Calculated properties

When Ti7SiO16 [R32] is calculated with r2SCANh, of the electrons alone, at long wavelengths, the n_max − n_min is 0.008 and the refractive index n is 2.507. When rhombohedral Mo3N2 [#166] is calculated with vdW-DF-cx, the net magnetization is 0.00 μ_B/atom. When cubic CdHg3Te4 [#215] is calculated with r2SCAN+rVV10, the modulus of rigidity is 13 GPa and the modulus of elasticity in tension is 36 GPa. We ran HSE06 on cubic BiCs2LiO3 [#198] and found that its heat of formation is -1.39 eV/atom. When tetragonal MgO6Sr2Te is calculated with DD-RSH-CAM with spin-orbit coupling, the calculated band gap is 6.38 eV. When cubic Cd3Se4Zn [#215] is calculated with HSEsol, the calculated Eg (direct) is 1.59 eV, the calculated SOC-corrected band gap is 1.45 eV, the calculated density is 5.64 g/cm³ and the E_hull (compound itself excluded from the hull) is 8 meV/atom. When monoclinic Au8Bi7O24Y [#6] is calculated with r2SCAN, the calculated density is 9.95 g/cm³, the E_hull (compound itself excluded from the hull) is 4 meV/atom and the cohesive energy (E_coh) is 3.81 eV/atom. When CGaTa2 MAX phase is calculated with G0W0@r2SCAN, the inelastic lifetime τ of 2 eV electrons in the G0W0 approximation is 8.8 fs, the G₀W₀ IMFP for 2 eV electrons is 3.7 nm, the G₀W₀ IMFP for 5 eV electrons is 0.9 nm, the hot-hole lifetime at 2 eV (G0W0) is 10.3 fs and the inelastic mean free path (IMFP) of 2 eV holes from G₀W₀ is 4.4 nm. We ran harmonic phonons in HSE06 (as a correction to r2SCAN's) on cubic O2Te [#225] (element: O) and found that its lowest HSE06 optical phonon frequency at Γ (negative if imaginary) is -233 cm^-1, its highest Γ-point phonon frequency without LO-TO splitting (HSE06) is 459 cm^-1, its HSE06-calculated lowest vibrational frequency among modes that double the unit cell (negative for an unstable mode) is -278 cm^-1, its HSE06 imaginary soft-mode frequency (most negative value, 0 if none) is -305 cm^-1 and its maximum phonon frequency (HSE06) is 570 cm^-1. In experiments on O2Te (P41212), the highest zone-centre phonon is 786 cm⁻¹ (at 85 K, by Raman scattering, on a single crystal). When orthorhombic Fe3Se [#59] is calculated with r2SCAN, the heat of formation is -0.10 eV/atom. When the (110) surface plane of orthorhombic BiInO3 [#62] is calculated with r2SCAN, the surface energy per unit area is 0.91 J m-2. We ran Boltzmann equation in r2SCAN+rVV10 on trigonal CsNaSb2Sn2 [#156] (temperature: 300) and found that its average lattice thermal conductivity at 300 K from the Boltzmann transport equation with r2SCAN is 0.92 W m-1 K-1, its r2SCAN BTE phonon thermal conductivity κph in the direction of poorest heat conduction at 300 K is 0.66 W m-1 K-1, its lattice thermal conductivity anisotropy ratio κ_max/κ_min at 300 K (BTE, r2SCAN) is 1.60, its mean relative phonon linewidth at 300 K (BTE, r2SCAN) is 4.03 % and its fractional contribution of intermode tunnelling to κph at T = 300 K from the phonon Boltzmann equation in r2SCAN is 8.89 %.